formula & space group & case & measured & functional & remark & result \\
\hline
TaMo7 & Im-3m & - & - & r2SCAN & - & bulk modulus 264 GPa \\
spinel CuIn5S8 & - & - & CuIn5S8 (alloy, Fd-3m): band gap = 1.3 eV (optical absorption) & HSE06 & - & calculated band gap 1.15 eV \\
Nb-Rh-Pd compound Nb6RhPd & Pm-3 & (312) slab & - & r2SCAN & - & work function 3.93 eV \\
GeS2 & I-42d & - & - & AMSET without the carriers' screening of phonons (r2SCAN's bands fitted to HSE06's, with spin-orbit coupling) & - & mobility of electrons at 300 K by AMSET 24 cm²/(V s); peak power factor with electrons at 300 K by AMSET 6.0 μW/(cm K²); Seebeck coefficient with 10¹⁹ electrons per cm³ at 300 K by AMSET -361 μV/K; peak figure of merit with electrons at 300 K for an assumed lattice 0.16; mobility of electrons at 300 K by AMSET along the second-best axis 18 cm²/(V s); rate at which polar phonons scatter electrons in the pure crystal at 300 K 70.2 per ps \\
platinum vanadium oxide (Pt4V2O9) & C2/c & - & - & r2SCAN+U & - & density 9.22 g/cm³; energy above competing phases 192 meV/atom \\
sulvanite-type Cu3VTe4 & - & - & - & perturbation theory (r2SCAN) & - & electronic permittivity, as AMSET was given it 10.6 \\
dysprosium vanadium oxide (DyVO4) & I4_1/amd & - & volume = 13.34 Å³/atom (diffraction) & r2SCAN+rVV10 & - & volume 13.2 Å³/atom \\
iron cobalt germanide (Fe6CoGe) & R-3m & - & - & r2SCAN & - & bulk modulus 169 GPa \\
(112)-oriented stannite Cu2ZnGeS4 surface & - & - & - & r2SCAN & may be polar & surface energy 0.59 J/m2 \\
Zr-Rh-Cu compound ZrRhCu & Pnma & - & - & r2SCAN & - & shear modulus 39 GPa; Young's modulus 109 GPa \\
AgOF & P-1 & - & - & r2SCAN & - & energy of formation -0.73 eV/atom \\
lithium nickel oxide (LiNiO2) & C2/m & - & LiNiO2 (R-3m): formation enthalpy = -593.2 kJ/mol (powder, 298 K, high-temperature oxide melt drop solution calorimetry) & r2SCAN & - & energy of formation -1.54 eV/atom \\